DFT results

When the indium gallium tungsten oxide InGaWO6 (P-31c) (-1% uniaxial strain along [0001]) is calculated with HSE06+BSE, the ground-state direct-exciton binding energy is 0.629 eV, the lowest optically allowed excitonic transition energy is 3.734 eV and the refractive index at 589 nm including excitonic effects is 2.387.
We ran HSE06+BSE on Ba2HfZrF12 (C222) and found that its ground-state direct-exciton binding energy is 2.469 eV, its lowest optically allowed excitonic transition energy is 7.350 eV and its refractive index at 589 nm including excitonic effects is 1.624.
We ran HSE06+BSE on O2BrF (Cc) and found that its ground-state direct-exciton binding energy is 3.103 eV.
When beta-lithium phosphate (-2% uniaxial strain along [100]) is calculated with G0W0+BSE, the ground-state direct-exciton binding energy is 1.325 eV and the refractive index at 589 nm including excitonic effects is 1.607. Experimentally, unstrained Li3PO4 (Pmn21) has a refractive index of 1.55 (at 589 nm, least principal value, optical mineralogy).